Calculations on YPdZn2Al [Imm2] with MACE-MPA-0 (machine-learned potential) (remark: without LO-TO splitting) yield a highest-frequency Γ mode without LO–TO splitting of 229 1/cm.
With SCAN, we obtain for Cd4PbSeTe4 [I4/mmm, no. 139] (remark: doubtful: it includes the strain energy of another functional's geometry) a formation energy per atom of -0.37 eV atom⁻¹.
With HISS, we obtain for Sn2NbTiAs2 [P4mm, no. 99] a near-Fermi-level density of states (DOS, window half-width ≈ 0.2 eV) of 0.171 states/eV per atom.
With GGA-PBEsol, we obtain for AgAu2 [Immm, no. 71] a bulk elastic modulus of 156 GPa.
With SOGGA, we obtain for AgRb3Te [P6_3/m, no. 176] a formation energy per atom of -0.45 eV atom⁻¹.
Calculations on PtCo2FeN [P4/mmm, no. 123] with r²SCAN yield a lowest zone-centre optic mode frequency (negative when imaginary) of 146.5 1/cm.
Calculations on MoLi3O3F3 [R3, no. 146] (-2% biaxial strain in the (0001) plane) with DFT-LDA yield a computed lowest direct bandgap of 4.163 eV.
Calculations on ZnN2F2 [C2/m, no. 12] with rVV10 yield a d_max from F to its first coordination shell of 2.092 Å.
Calculations on Mo2NiGa [F-43m] with r²SCAN yield an atomic volume of 14.2 A^3/atom.
Calculations on Bi2O2Se [I4/mmm, no. 139] with HSE yield a computed energy gap of 1.13 eV.
With PET-MAD-S 1.6 (machine-learned potential), we obtain for wurtzite MgO an atomic volume of 11.8 A^3/atom. As measured, MgO (Fm-3m) has a volume of 9.34 Å³/atom (diffraction).
Calculations on Al2B3N5 [I-4m2, no. 119] (at 4 GPa) with DD-PBE0 yield a computed energy gap of 4.25 eV.
Calculations on ordered Cd0.25Hg0.5Zn0.25S [Cm, no. 8] (-0.5% uniaxial strain along [100]) with HSE yield a lowest zone-centre optic mode frequency (negative when imaginary) of 26.85 1/cm.
With PET-OMAD-S (machine-learned potential), we obtain for Mg2Si [Fm-3m] (+2.4% uniaxial strain along [001], other dimensions held) a strain energy of 3.974 meV atom⁻¹ and a uniaxial stress (tension positive) of 2.500 GPa.
Calculations on Li2HgSe [Fm-3m] with GGA-PBEsol yield a bulk elastic modulus of 38 GPa.
Calculations on SnCdSeTe [P63mc] with BEEF-vdW yield a formation energy per atom of -0.33 eV atom⁻¹.